How well do first-principles methods describe Bi2(SeO4)(TeO3)2 (C2/c)?

### Density
| source | value | notes |
|---|---|---|
| r²SCAN+rVV10 | 6.73 g/cm³ | calculated |
| r2SCAN meta-GGA | 6.49 g/cm³ | calculated |
| expt. | 6.807 g/cm³ | calculated from unit cell, X-ray |

### Volume
| source | value | notes |
|---|---|---|
| r2SCAN meta-GGA | 15.56 Å³/atom | calculated |
| r²SCAN+rVV10 | 14.99 Å³/atom | calculated |
| expt. | 14.83 Å³/atom | 173 K, diffraction |